Computed values

Calculations on SnSi3C2Ge2 (Pm) with r2SCAN meta-GGA yield a lattice constant a of 4.934 Å, a lattice constant b of 3.136 Å, a cell parameter along the c axis of 8.082 Å, a volumetric mass density of 4.943 g/cm3, an average nearest-neighbor distance ⟨dNN⟩ of 2.084 Å and an interaxial angle β in the conventional cell of 91.21 degrees.

Calculations on 3R-GaSe ((0001) biaxial strain, ε∥ = +2.4%, ε⊥ = 0) with rev-vdW-DF2 yield a computed minimum vertical band gap of 0.226 eV. In the lab, unstrained GaSe (R3m) shows a band gap of 2.0 eV.

With DFT (PBE), we obtain for Mg2Hg4S5Se (P3m1) a lattice constant a of 4.215 Å, a cell parameter along the c axis of 20.50 Å, a volumetric mass density of 5.739 g/cm3 and an average nearest-neighbor distance ⟨dNN⟩ of 2.545 Å.

With SevenNet-0 (machine-learned potential), we obtain for Sc2InBN4 (P4/mmm) a lowest optical phonon frequency at Γ (imaginary shown as negative) of -528.5 cm⁻¹.

With r2SCAN meta-GGA, we obtain for hcp Y (P63/mmc) (-0.75% uniaxial strain along [11-20]) a lowest optical phonon frequency at Γ (imaginary shown as negative) of 85.45 cm⁻¹.

With WC, we obtain for HfSi3O8 (C2) (uniaxial strain ε = +1.6% along [001]) a computed E_gap of 5.52 eV.

With DFT (PBEsol), we obtain for La4Zr3O12 (R-3) (-0.5% biaxial strain in the (0001) plane) an εzz (z normal to the (0001) plane) of 0.520 %.

Calculations on monoclinic AlNbO4 (biaxial ε∥ = +4.5%, (100) plane) with r2SCAN meta-GGA (remark: doubtful) yield a me* of 1.38 m_0.

Calculations on Pt8GeSi3 (Pm) with PET-OMat-S (machine-learned potential) yield a G_VRH of 38.71 GPa and a Young's modulus E in the Hill approximation of 108.0 GPa.

Calculations on Sb2Se3 (Pnma) with PBEsol+D3(BJ) yield a harmonic mean of the directional hole effective masses of 0.402 m_0.

With PET-MAD-S 1.6+D3(BJ) (machine-learned potential), we obtain for a two-dimensional crystal of WMoS2Se2 (uniaxially strained by +0.8% along a shortest lattice vector) (remark: without LO-TO splitting) a highest Γ-point phonon frequency of 397 cm⁻¹.

With DFT (PBE), we obtain for RbLaRu2O6 (P4/mmm) a volume of 12.6 A^3/atom.

With PBE+D3(BJ), we obtain for HgZnS2 (P3m1) a volume of 22.5 A^3/atom.

Calculations on CdHg2 (P6/mmm) with DFT (PBE) (remark: doubtful) yield an electronic density of states near the Fermi level (within about 0.2 eV) of 0.284 states/eV per atom and a mean Fermi velocity ⟨vF⟩ of 9.644 10⁵ m/s.

Calculations on Sn2SSe (Pmn21) (pressure: 6 GPa) with rVV10 yield a lattice constant a of 4.076 Å, a lattice constant b of 11.18 Å, a cell parameter along the c axis of 4.212 Å, a volumetric mass density of 6.032 g/cm3, an average nearest-neighbor distance ⟨dNN⟩ of 2.698 Å and a min. Se–1NN distance of 2.778 Å.

Calculations on RuFe (Cmmm) with r2SCAN meta-GGA (remark: doubtful: it includes the strain energy of another functional's geometry) yield a ΔEf of 0.16 eV/atom.

Calculations on Mg4GeSiO8 (P3m1) (+1.6% [0001] uniaxial strain, lateral dimensions fixed) with GLLB-SC yield a harmonic mean of the directional hole effective masses of 5.511 m_0.

With r2SCAN meta-GGA, we obtain for MgCdZnO3 (P21) (+3% biaxial strain in the (001) plane) a lattice constant a of 3.465 Å, a lattice constant b of 4.859 Å, a cell parameter along the c axis of 9.432 Å, a volumetric mass density of 5.320 g/cm3, an average nearest-neighbor distance ⟨dNN⟩ of 2.024 Å and a min. Mg–1NN distance of 1.985 Å.

Calculations on a two-dimensional crystal of WReS4 with DFT-LDA yield an electronic density of states near the Fermi level (within about 0.2 eV) of 0.526 states/eV per atom.

Calculations on Mn2P2O7 (C2/m) (initial structure: C2/m) with DFT-LDA yield a magnetization M of 0.91 μ_B/atom.

With GFN1-xTB (tight binding), we obtain for SiGe (Pmm2) (-1.5% biaxial strain in the (001) plane) (remark: without LO-TO splitting) a highest Γ-point phonon frequency of 439 cm⁻¹. As measured, Si0.5Ge0.5 (diamond-type random alloy, Fd-3m) has a highest zone-centre phonon of 490 cm⁻¹ (film, 300 K, Raman scattering).

Calculations on PbSi5 (P3m1) (uniaxial strain ε = -1.2% along [0001]) with DFT (PBEsol) yield an electronic density of states near the Fermi level (within about 0.2 eV) of 0.149 states/eV per atom, an E(ε) − E(0) of 1.351 meV atom⁻¹ and a uniaxial stress (tension positive) of -1.622 GPa.

Calculations on Hf3TiAl2C2 (P-3m1) (-0.75% biaxial strain in the (0001) plane) with PET-OMAD-S (machine-learned potential) yield an E(ε) − E(0) of 1.559 meV atom⁻¹ and an average in-plane stress (σxx + σyy)/2 (tensile > 0) of -2.135 GPa.

With DFT-LDA, we obtain for PbZrCO (P3m1) (remark: doubtful: the gap is so narrow that the bands may be inverted) a harmonic mean of the directional hole effective masses of 1.932 m_0.